Calculated properties

OFR2 run on SrRu2Ge2 in I4/mmm (remark: doubtful: it includes the strain energy of another functional's geometry) finished: ΔE_f = -0.49 eV per atom
MACE-MPA-0 (machine-learned potential) run on Zr2Ti3CrN6 in Amm2, neutral N vacancy (site 5 of 6), 24-atom cell, from the pure elements finished: defect formation enthalpy ΔH_f = 2.53 eV
DFT-PBEsol run on MgNi2IrO6 in R3, neutral Ni-on-Ir antisite, 40-atom cell, from the pure elements finished: defect formation enthalpy ΔH_f = -0.06 eV
HSEsol run on In2GeSTe2 in I4mm, (100) surface plane, 8.4 Å thick (remark: doubtful: this k-mesh is coarse for a metal) finished: VBM depth below vacuum = 4.64 eV
r²SCAN+SOC run on ScRh4Ga3 in R-3m, neutral Ga vacancy defect (14-fold site), 32-atom host supercell, chemical potentials taken from the elemental phases (remark: doubtful: it includes the strain energy of another functional's geometry) finished: defect formation enthalpy ΔH_f = 2.12 eV
DFT-HSE06 run on molybdite (molybdenum(VI) oxide) finished: theoretical maximum bandgap in the neighbourhood of the Fermi energy = 3.290 eV, theoretical HOMO-LUMO gap = 3.290 eV; vs measured: band gap = 3.0 eV (orthorhombic layered)
rev-vdW-DF2 run on Cu2CrSe4 in P-42m, vanadium-for-Cr substitution, 1 in every 4 substituted finished: substitution energy E_sub = -1.06 eV
DFT-r2SCAN run on Mg2In5Bi in Pbam, (100) surface plane, 6.8 Å thick finished: theoretical VBM–CBM gap = 0.00 eV
DFT-PBEsol run on Cu2ZnGeTe4 in I-42m, Ca substituting for Cu, 1 in 10 (remark: doubtful) finished: substitution energy E_sub = -1.49 eV
r²SCAN+D4 run on Rb2CdZn2O4 in C2/m, (110) surface plane, 9.8 Å thick (remark: doubtful: the reference from which the result counts may be unsound) finished: surface energy per unit area = 0.64 J/m^2
DFT-PBEsol run on Ta4Mn in I4/m, (110) surface, 5.1 Å film finished: workfunction = 4.25 eV
DFT-HSE06 run on YScInN3 in P4/nmm, (100) surface plane, 9.9 Å thick finished: electron affinity (EA) = 2.65 eV
DFT-r2SCAN run on LiNbO3-type magnesium titanate in R3c, In-for-Ti substitution, 1 in every 8 substituted finished: total spin magnetic moment of the cell = 1 Bohr magnetons, largest atomic spin magnetic moment = 0.136 Bohr magnetons
DFT-HSE06 run on europium hydride bromide in P4/nmm finished: total magnetic moment per atom = 2.33 μB/atom
DFT-r2SCAN run on TiPt2Al in P4/mmm, (110) surface plane, 6.0 Å thick (remark: doubtful) finished: DOS within ~0.2 eV of E_F = 0.784 states/eV per atom
DFT-PBEsol run on γ-lithium iron(III) oxide, (001) surface plane, 8.1 Å thick (remark: doubtful) finished: surface energy per unit area = 0.71 J/m^2
DFT-PBEsol run on Mg3Zn2Sn in P4/mmm, (110) surface plane, 4.7 Å thick finished: surface energy per unit area = 0.67 J/m^2
PBEsol+DMFT run on Mg3La2Co2 in C2/m finished: highest long-lived on-site d-electron moment in the paramagnetic (PM) phase = 0.361 Bohr magnetons, maximum instantaneous local moment of a d shell = 1.469 Bohr magnetons, quasiparticle mass enhancement factor m*/m_b = 1.387
DFT-r2SCAN run on RbSnCl2I in P21/m, (001) surface plane, 8.2 Å thick finished: surface energy per unit area = 0.07 J/m^2
DFT-r2SCAN run on SnSiTe3 in P-31m finished: DOS within ~0.4 eV of E_F = 0.333 states/eV per atom
HISS+SOC run on InGa3Al2N6 in C2, (100) surface, 9.6 Å film finished: VBM depth below vacuum = 6.91 eV
MS1 run on lutetium dodecaboride in Fm-3m, (001) surface plane, 11.1 Å thick finished: DOS within ~0.2 eV of E_F = 0.161 states/eV per atom
HISS run on La3Pt2NiIn3 in P-62m, (10-10) surface, 13.1 Å film finished: workfunction = 2.77 eV
vdW-DF2 run on Sr2Cu2ZrSe5 in C2/m, neutral Se interstitial, 30-atom cell, from the pure elements (remark: doubtful: it includes the strain energy of another functional's geometry) finished: defect formation enthalpy ΔH_f = 2.69 eV